Simulation summary

crystal; symmetry; system; experimental value; functional; remark; result
Zr2RuRh; Amm2; -; -; PET-OMAD-S (machine-learned potential); -; atomic volume 17.3 Å³ per atom
Br1 Ca1 O1; -; Se dopant on a Br site in a sheet, sublattice concentration 1/8; -; r²SCAN+rVV10; doubtful; EA 6.55 eV
Ga1 N6 Sc3 Y2; C2/m, #12; neutral vacant Sc site (site 1 of 2), 36-atom supercell, elemental reference states; -; r2SCAN; -; formation energy 8.58 eV
ordered Ta0.5Nb1.5C; Pmn21, #31; neutral Nb-on-Ta antisite defect, 24-atom supercell, elemental reference states; -; r²SCAN+SOC; -; formation energy 0.19 eV
Ag6 La5 Sr1; Cmmm, #65; (100) surface plane, thickness t = 8.0 Å; -; r2SCAN; -; calculated E_gap 0.00 eV
O4 Ti1 W1; P21212, #18; (100) surface plane, thickness t = 9.3 Å; -; PBEsol; doubtful: the gap is so narrow that the bands may be crossed or inverted; calculated E_gap 0.12 eV
VHfTaO6; P42nm; -; -; PBEsol; -; "elastic constant C13 159.8 GPa; elastic constant C33 404.2 GPa; elastic constant C44 93.35 GPa; maximum spin magnetic moment on a single atom 1.526 μB; Voigt-Reuss-Hill Poisson ratio ν_VRH 0.310; aggregate compressional wave velocity VP 6.582 km s⁻¹"
As2 Te1; P-3m1, #164; neutral vacant As site (site 1 of 3), 63-site supercell; -; r²SCAN+D3(BJ); -; "average displacement of first-nearest-neighbor atoms away from the defect site 0.242 Å; maximum host-atom displacement 0.243 Å"
As1 Ca1; P-62m, #189; (10-10) surface plane, thickness t = 18.0 Å; -; PBEsol; -; specific surface energy 0.93 J/m^2
C2 O1 Sc8; C2/m, #12; neutral vacant C site, 33-atom supercell, elemental reference states; -; PBEsol; -; formation energy 1.76 eV
Ba2Au5Ag5; Pmmm; Cs substituting for Ba (next to 12 Ag and 6 Au), 12.5% Cs; -; PBEsol; -; D(E) averaged from about 0.4 eV below to about 0.4 eV above EF 0.380 states/eV per atom
Ge1 N3 Ti4; P63/mmc, #194; C dopant on a N site (site 1 of 2), 5.56% C-doped; -; PBEsol; -; D(E) averaged from about 0.4 eV below to about 0.4 eV above EF 0.429 states/eV per atom
ordered Si0.5Ge0.5; R3, #146; neutral vacant Ge site (next to 2 Ge and 2 Si), 32-atom host supercell, Ge-rich regime; -; GAM; doubtful: it includes the strain energy of another functional's geometry; formation energy 1.50 eV
BaMo6Te6; P-6; In substituting for Mo (site 1 of 2), 1 in 12; -; r2SCAN; -; "unit-cell parameter a 9.621 Å; c-axis length 4.650 Å; ⟨dNN⟩ (dopant site, 10-fold coordination) 2.915 Å; change in average atomic volume 1.651 %"
Cr1 Ir1 Si1 V1; F-43m, #216; (110) surface plane, thickness t = 6.2 Å; -; PBEsol; doubtful; specific surface energy 2.45 J/m^2
zircon-type lutetium orthovanadate; I41/amd, #141; (100) surface plane, thickness t = 7.0 Å; -; r²SCAN+D3(BJ)-ATM; doubtful: it includes the strain energy of another functional's geometry; specific surface energy 0.78 J/m^2
Ag1 Ge4 La2 Pt3; P-4m2, #115; -; -; HSE06; -; D(E) averaged from about 0.4 eV below to about 0.4 eV above EF 0.358 states/eV per atom
Ge1 Pd1 Pt1; I-4m2, #119; (100) surface plane, thickness t = 7.9 Å; -; rVV10; doubtful: it includes the strain energy of another functional's geometry; specific surface energy 1.34 J/m^2
Co1 Ni2 Pt1; P4/mmm, #123; -; -; EAM (force field); -; "elastic constant C44 96.57 GPa; Voigt-Reuss-Hill Poisson ratio ν_VRH 0.359"
Al4 Cu1 Ti2; R3m, #160; -; -; EAM (force field); -; "elastic constant C44 20.43 GPa; Voigt-Reuss-Hill Poisson ratio ν_VRH 0.338; aggregate compressional wave velocity VP 5.212 km s⁻¹; transverse acoustic velocity vT in polycrystalline form 2.581 km s⁻¹; elastic Debye temperature θD 338.8 K"
Na1 O9 Sr2 Ta3; P-3m1, #164; neutral vacant Ta site (site 1 of 2), 30-atom supercell, elemental reference states; -; r²SCAN+D3(BJ); -; formation energy 5.58 eV
Al2 Mo1 Rh3; P4/mmm, #123; (110) surface plane, thickness t = 6.1 Å; -; vdW-DF-cx; -; D(E) averaged from about 0.2 eV below to about 0.2 eV above EF 0.753 states/eV per atom
Ca6Si2SO; C2/m; -; -; r2SCAN; -; enthalpy of formation -1.36 eV atom⁻¹
K2HN3C3O3; Cmcm, #63; -; optical gap = 4.94 eV (UV absorption cut-off edge); mBJ; -; "calculated largest energy gap near the Fermi level 6.012 eV; calculated energy of the lowest unoccupied state relative to the highest occupied state 6.012 eV"